Calculated properties

crystal & symmetry & case & experiment & functional & remark & result \\
\hline
BaNi2Ge & P63/mmc & - & - & r2SCAN meta-GGA & - & lattice constant a 4.133 Å; lattice constant c 11.09 Å; density 6.627 g/cm³; mean distance to the nearest neighbour 2.578 Å \\
CBr₃F (fluorotribromomethane) & Pnma & at 6 GPa & - & B1WC & - & calculated band gap 4.6 eV \\
GaNiFeTi & F4̄3m & - & - & PBEsol+SOC & not the ground state & calculated band gap 0.0 eV \\
InSe (indium(II) selenide) & - & 2D form, uniaxially strained by +0.8% along a shortest lattice vector & - & PBE0@PBE & - & calculated smallest direct gap 2.879 eV \\
ordered Cd₀.₇₅Mg₀.₁₂₅Zn₀.₁₂₅S₀.₇₅Se₀.₂₅ & Fmm2 & - & - & HSE06 hybrid DFT & - & calculated band gap 2.2 eV \\
ordered GaSe₀.₇₅S₀.₂₅ & P6₃mc & - & - & SOGGA11-X & - & calculated smallest direct gap 3.609 eV \\
CuSrTeF & P4/nmm & - & - & r²SCAN+D3(BJ) & - & hole mass (harmonic mean over directions) 0.542 m_e \\
Co4Ga3Ge & R-3m & on the lattice of Co4Ga3Sn & - & MVS & - & density of states within about 0.2 eV of the Fermi level 0.506 states/eV per atom; spin polarisation near the Fermi level 6.83 %; largest spin moment on one atom 0.755 μB \\
In₂CuPd₆ & C2/m & - & - & DFT (PBEsol) & - & calculated band gap 0.0 eV \\
anti-ReO3 cuprous nitride & - & - & volume = 13.87 Å³/atom (diffraction) & PET-OMAD-S+D3(BJ) (machine-learned potential) & - & volume 13 Å³/atom \\
PbGaPt₂Mg₄ & P6̄m2 & lattice fixed to that of Mg₄Pt₂GaGe & - & HSE06 hybrid DFT & - & calculated band gap 0.0 eV \\
Co4NiCu & P-6 & - & - & EAM (force field) & - & shear modulus (Hill average) 67.13 GPa; Young's modulus (Hill average) 178.3 GPa; elastic constant C11 267.2 GPa; elastic constant C12 146.6 GPa; elastic constant C13 103.9 GPa; elastic constant C33 315.0 GPa \\
double perovskite strontium aluminum tantalate & - & - & a = 7.795 Å (polycrystal) & r2SCAN meta-GGA & - & lattice constant a 7.794 Å; density 6.721 g/cm³; mean distance to the nearest neighbour 2.089 Å; shortest distance from Sr to its first shell of neighbours 2.756 Å; longest distance from Sr to its first shell of neighbours 2.756 Å \\
ordered Zr₀.₅Ti₀.₅PdSi & R3m & +2.4% (112̄0) biaxial strain & - & AM05 & - & hole mass (harmonic mean over directions) 0.715 m_e \\
Cu₂ZnSiSe₄ (copper zinc silicon selenide) & Pmn2₁ & -1% (010) biaxial strain & - & r2SCAN meta-GGA & - & volume 21 Å³/atom \\
W₃NbSe₈ & Pmm2 & - & - & GFN1-xTB (tight binding) & - & volume 18 Å³/atom \\
Mg2GeO4 & Fd-3m & - & - & HLE17 & doubtful & hole mass (harmonic mean over directions) 1.125 m_e \\
CoCaGe & P4/nmm & at 3 GPa & - & LAK & - & density of states within about 0.2 eV of the Fermi level 0.510 states/eV per atom \\
C₁₂H₁₀I₂ZnN₂O₄ & P1̄ & - & - & vdW-DF3-opt1 & - & mean electron effective mass 2.63 m_e \\
GaBN₂ & P4̄m2 & ε_[110] = -1%, uniaxial & - & SCAN+rVV10 & doubtful: the result may have an error that comes from the set-up or the analysis & hole mass (harmonic mean over directions) 0.576 m_e \\
SnHf₂S₄Se₂ & P3m1 & -0.75% (0001) biaxial strain & - & r²SCAN+D3(BJ) & - & strain normal to the (0001) plane 0.369 % \\
Cs2CeCl6 & Fm-3m & - & - & PET-OMat-S+D3(BJ) (machine-learned potential) & - & bulk modulus 11 GPa \\
Mg₂Fr₄Se₃O & Cm & - & - & r2SCAN meta-GGA & - & formation energy -1.5 eV/atom \\
Pt₄Ti₂HfSb₄ & Ama2 & - & - & r2SCAN meta-GGA & - & volume 22 Å³/atom \\